Simulation summary

| compound | symmetry | case | functional | remark | result | measured |
|---|---|---|---|---|---|---|
| Ni2CoMnB4 | No. 25 | - | DFT (r2SCAN) | - | net spin moment 0.29 μ_B/atom | - |
| MoVRbCl6 | No. 188 | - | r2SCAN+U+rVV10 | the magnetic order is undecided | maximum local magnetic moment 2.48 Bohr magnetons; saturation magnetization 0.00 T; magnetic energy difference ΔE = E_other − EFM (lowest-energy other order) -4 meV per magnetic atom | - |
| chalcopyrite zinc silicon diarsenide | - | - | G0W0@r2SCAN (with r2SCAN's spin-orbit coupling added) | - | calculated G0W0+SOC direct band gap 1.86 eV; calculated difference between the direct and fundamental band gaps (G0W0+SOC) 0.00 eV | - |
| perchlorate of potash | No. 216 | - | DFT-PBE | - | net spin moment 0.00 μ_B/atom | - |
| AlNi3Nb2 | No. 166 | - | DFT (r2SCAN) | - | net spin moment 0.44 μ_B/atom | - |
| TaAgRb2S4 | No. 70 | - | r2SCAN+rVV10 | - | shear modulus G 10 GPa; Young's modulus 25 GPa | - |
| CrFeSe2 | No. 164 | - | DFT (r2SCAN) | - | E_form -0.49 eV/atom | - |
| PICl6 | No. 113 | - | r2SCAN+D4 | - | mean atomic volume 30.9 Å³/atom | - |
| ordered CdAs0.5P1.5 | No. 7 | - | r2SCAN+rVV10 | - | net spin moment 0.00 μ_B/atom | - |
| GdNiZn | Pnma | - | DFT-PBE | - | shear modulus G 26.6 GPa; Young's modulus 72 GPa | - |
| La2CrO2I4 | C2/m | - | r2SCAN+U | - | E_form -2.21 eV/atom | - |
| NbSiBr8 | No. 12 | - | hybrid DFT (HSE06) | - | calculated Eg (direct) 2.03 eV | - |
| Ir2B3 | No. 12 | - | DFT (r2SCAN) | - | net spin moment 0.00 μ_B/atom | - |
| Ag2InGaS4 | I-4 | - | r2SCAN+rVV10 | - | E_form -0.59 eV/atom | - |
| EuPd2Al | Cmcm | - | DFT (r2SCAN) | - | E_form -0.77 eV/atom | - |
| Al5PtCo2La | No. 107 | - | DFT (r2SCAN) | - | E_form -0.68 eV/atom | - |
| ordered K0.5Li0.5Si | No. 15 | - | DFT (r2SCAN) | - | E_form -0.15 eV/atom | - |
| MgTa3O5 | P-1 | - | DFT (r2SCAN) | - | mass density 10.01 g/cm^3; formation energy with respect to competing phases 50 meV atom⁻¹; cohesive energy of the solid 7.01 eV/atom | - |
| CrRe3B2 | Cmmm | - | DFT (r2SCAN) | - | E_form -0.27 eV/atom | - |
| FeCuRb2Cl6 | No. 166 | - | r2SCAN+rVV10 | - | mass density 3.50 g/cm^3; formation energy with respect to competing phases -17 meV atom⁻¹; cohesive energy of the solid 3.44 eV/atom | - |
| Sn2InMnTe2 | No. 164 | - | r2SCAN+rVV10 | - | E_form -0.31 eV/atom | - |
| NbTi2O3 | No. 189 | - | DFT (r2SCAN) | - | V_avg (vs. Li, lower cutoff 0.05 V) 0.45 V; Li storage capacity down to 0.05 V 529 mAh/g; volume change on Li uptake down to 0.05 V 71 % | - |
| RbAuBr4 | C2/c | - | r2SCAN+rVV10 | - | mean atomic volume 32.6 Å³/atom | RbAuBr4 (P21/c): volume = 33.87 Å³/atom (diffraction) |
| Sc2MgNi2 | P4/mbm | no spin | DFT (r2SCAN) | - | E_form -0.35 eV/atom | - |
| tetragonal barium carbodiimide | - | - | DFT (r2SCAN) | - | mass density 4.51 g/cm^3; formation energy with respect to competing phases -444 meV atom⁻¹; cohesive energy of the solid 5.75 eV/atom | BaCN2 (orthorhombic, Pn21a or Pnma): density = 3.11 g/cm³ (single crystal, X-ray density, X-ray diffraction) |
| tetragonal silver gallium disulfide | - | - | DFT-PBE | - | E_form -0.52 eV/atom | formation enthalpy = -302.8 kJ/mol (298 K, EMF) |
| Mn2Ag3F7 | No. 38 | - | r2SCAN+U | - | calculated energy band gap 1.02 eV | - |
| TlCuZrTe3 | Cmcm | - | r2SCAN+rVV10 | - | shear modulus G 20 GPa; Young's modulus 51 GPa | - |
| ZrCa2N2 | No. 164 | - | r2SCAN+rVV10 | - | E_form -1.41 eV/atom | - |
| Bi4Au3Y3 | No. 220 | - | DFT (r2SCAN) | - | E_form -0.75 eV/atom | - |
| Rb2CsAs | No. 59 | - | DFT (r2SCAN) | - | E_form -0.40 eV/atom | - |
| sodium ferrite | No. 119 | - | r2SCAN+U | - | E_form -1.71 eV/atom | NaFeO2 (orthorhombic, Pna21): formation enthalpy = -698.3 kJ/mol (298 K) |